Calculated properties

At the DFT (PBEsol) level, Fe$_3$Al in I4/mmm (spin polarization neglected) shows a volume per atom of 10.7 Å3/atom.
At the r2SCAN meta-GGA level, CrIr3Ru2 in Amm2 (-1.5% uniaxial strain along [010]) shows a d$_{max}$ from Ru to its first coordination shell of 2.737 Å and a strain averaged over the two transverse directions of 0.346 %.
At the PET-MAD-S 1.6+D3(BJ) (machine-learned potential) level, C12H12N2S2 in P-1 shows a ΔE$_f$ of -0.03 eV/atom.
According to r2SCAN meta-GGA, HfZr$_4$Hg in P4/mmm has a bulk modulus K of 98 GPa.
According to r2SCAN+rVV10, Ca2Ni3CuSiGe in P3m1 has a volume per atom of 17.1 Å3/atom.
According to DFT (PBEsol), SrPbO$_2$ in P$\bar{3}$m1 has an elastic stiffness c13 of 53.29 GPa, an elastic stiffness c33 of 209.4 GPa, an elastic stiffness c44 of 30.66 GPa, a Poisson's ratio from the Hill-averaged bulk and shear moduli of 0.366, a polycrystalline longitudinal elastic wave velocity v$_l$ of 4.011 km s⁻¹ and an aggregate shear-wave velocity V$_S$ of 1.841 km s⁻¹.
At the vdW-DF-C09 level, Cs$_2$GeClBr$_3$ in Immm (under biaxial strain of -1% in the (001) plane) shows a calculated VBM–CBM gap of 1.33 eV.
At the DFT (PBEsol) level, Cu$_5$PdNi$_2$ in I4/mmm shows a ΔE$_f$ of -0.02 eV/atom.
At the OFR2 level, HfRu$_3$C in Pm$\bar{3}$m (under biaxial strain of -1.6% in the (110) plane) shows a density of states within about 0.2 eV of the Fermi energy of 0.278 states/eV per atom, an E(ε) − E(0) of 12.64 meV/atom and a direction-averaged in-plane stress σ$_{ip}$ (positive for tension) of -9.512 GPa.
According to MS1, face-centered cubic Ar (at 6 GPa) has a calculated VBM–CBM gap of 10.76 eV. In the lab, Ar (Fm-3m) at ambient pressure shows a band gap of 14.2 eV (exciton series limit in absorption and reflection).
According to HSEsol, Sc$_3$Ag$_3$Te$_2$Se$_4$ in C2/m has a calculated VBM–CBM gap of 1.23 eV.
At the BLYP level, RuPd3Ge2Si2 in P4mm (+1.5% biaxial strain in the (001) plane) shows a density of states within about 0.2 eV of the Fermi energy of 0.231 states/eV per atom, a spin polarization around the Fermi energy of 21.10 % and a maximum atom-resolved spin moment of 0.497 μB.
At the DFT (PBEsol) level, Mn$_2$Co$_3$Ge in P$\bar{3}$m1 (at 6 GPa) shows a bulk modulus K of 256 GPa.
According to r2SCAN meta-GGA, GaSb in Fm-3m has a volume per atom of 23.6 Å3/atom.
At the r2SCAN meta-GGA level, Pd$_6$TlSb in P4/mmm shows a volume per atom of 16.4 Å3/atom.
According to r2SCAN meta-GGA, ilmenite CdSnO$_3$ in R$\bar{3}$ has a volume per atom of 13.0 Å3/atom.